First-principles data

ScAlN2 (space group P4/mmm), +2% (001) biaxial strain
functional: GW (G0W0@PBE)
calculated band gap: 1.83 eV

Cr2S2Se, isolated sheet
functional: GGA-PBEsol
remark: doubtful: the average over energy may be far from the value at the Fermi level itself, and can even change the other way
spin polarisation near the Fermi level: 94.44 %

titanium orthosilicate (space group Cmmm), -0.75% (001) biaxial strain
functional: GGA-PBEsol
remark: doubtful
static dielectric constant: 74.6
observed: Ti0.5Si0.5O2 (alloy): static permittivity = 23 (sol-gel film calcined at 600 C, 0.5 kHz to 13 MHz, approximate)

SrCaFe2O6 (space group P4/mmm)
functional: GGA-PBEsol
remark: doubtful
density of states within about 0.2 eV of the Fermi level: 0.216 states/eV per atom
spin polarisation near the Fermi level: -30.12 %

bismuth cobaltate (space group R3c)
functional: LDA
remark: doubtful: the average over energy may be far from the value at the Fermi level itself, and can even change the other way
density of states within about 0.2 eV of the Fermi level: 0.358 states/eV per atom

CsAg2In2As3 (space group P-4m2)
functional: PW91
remark: doubtful: it includes the strain energy of another functional's geometry
formation energy: -0.16 eV/atom

rhombohedral Ba2BiTaO6, -2% [1-100] uniaxial strain
functional: GGA-PBE
remark: doubtful: the cells may differ in a second way, such as a distortion that only some of them made, so their differences needn't come from the stated change
volume: 16.1 Å³/atom

Ba3ICl5, sheet, on the lattice of Pb3ICl5
functional: RPBE
remark: doubtful
electron affinity: 2.36 eV

Pb2MnHgO4 (space group P4/mmm)
functional: GGA-PBE
formation energy: -1.11 eV/atom

Ga6TeSe2S3, isolated sheet, uniaxially strained by +0.8% along a shortest lattice vector
functional: r²SCAN
calculated smallest direct gap: 2.330 eV

cubic KSF
functional: GGA-PBE
lowest optical phonon at the zone centre (negative if imaginary): 38.85 cm⁻¹
mean electronic relative permittivity: 1.856
long-wavelength refractive index (mean over directions): 1.362
birefringence (extraordinary less ordinary index): 0.000
observed: refractive index = 1.34 (at 589 nm)

Zn2SSe (space group P3m1), +0.5% biaxial strain in the (0001) plane
functional: r²SCAN
lowest optical phonon at the zone centre (negative if imaginary): 62.95 cm⁻¹